DFT results

| compound | symmetry | functional | shear modulus [GPa] | Young's modulus [GPa] | experiment |
|---|---|---|---|---|---|
| TlCuZrSe3 | Cmcm | r2SCAN+rVV10 | 26 | 66 | - |
| IrBO3 | R-3c | DFT (r2SCAN) | 110 | 287 | - |
| Zn2Pt3O8 | P4332 | DFT (r2SCAN) | 45 | 123 | - |
| PdTe3 | R-3m | r2SCAN+rVV10 | 10 | 29 | - |
| SnBi8Se | Imm2 | r2SCAN+rVV10 | 17 | 43 | - |
| Mn3GaO6 | Ia-3 | DFT (r2SCAN) | 87 | 226 | - |
| SrTiPd2Sb2 | I-42d | DFT (r2SCAN) | 37 | 98 | - |
| Hf2Zr2C3Cl2 | P-3m1 | r2SCAN+D4 | 42 | 105 | - |
| Pb3Bi3InTe8 | R-3m | r2SCAN+rVV10 | 14 | 38 | - |
| CsGe8H | P21/m | DFT (r2SCAN) | 35 | 85 | - |
| AlB2-type ScB2 | - | DFT (r2SCAN) | 204 | 455 | Young's modulus = 480 GPa (experiment quoted from Levchenko et al.) |
| Cs2PaUO6 | Fm-3m | DFT (r2SCAN) | 75 | 191 | - |
| pyrite-type PbO2 | Pa-3 | DFT (r2SCAN) | 65 | 172 | - |
| Na7Ca2Pd | P4/mmm | DFT (r2SCAN) | 6 | 16 | - |
| Pd4ZnAl3 | I4/mmm | DFT (r2SCAN) | 52 | 142 | - |
| Lu2CrTaO7 | P4122 | r2SCAN+U | 105 | 263 | - |
| CaLuHf2N4 | Imma | DFT (r2SCAN) | 165 | 392 | - |
| BaSrRuH6 | F-43m | DFT (r2SCAN) | 27 | 67 | - |
| ZrIr | Cmcm | DFT (r2SCAN) | 70 | 188 | - |
| orthorhombic CuGeO3 | Pmma | r2SCAN+U | 30 | 76 | - |
| Na2LuS2 | P-3m1 | r2SCAN+rVV10 | 16 | 39 | - |
| BaSe2 | C2221 | r2SCAN+rVV10 | 13 | 34 | - |
| Ta5W4B2 | Pmmn | DFT (r2SCAN) | 119 | 313 | - |
| Ta2V4O9 | P3c1 | r2SCAN+U | 81 | 210 | - |
| Al2B3 | R-3m | DFT (LDA) | 108 | 269 | - |
| Bi(IO3)(SeO3) | P21/c | r2SCAN+rVV10 | 28 | 70 | - |
| Tl4HgZn5Te8 | C2 | DFT (r2SCAN) | 17 | 43 | - |
| NaCaIn4N4 | P2/m | r2SCAN+rVV10 | 46 | 119 | - |
| LiIn3Ta2O6 | P63/mcm | r2SCAN+rVV10 | 28 | 75 | - |
| Ca2TiO3 | Immm | DFT (r2SCAN) | 79 | 194 | - |
| VO2 | I4/m | r2SCAN+U | 51 | 137 | - |
| ZnBe31O32 | P-4m2 | DFT (r2SCAN) | 157 | 381 | - |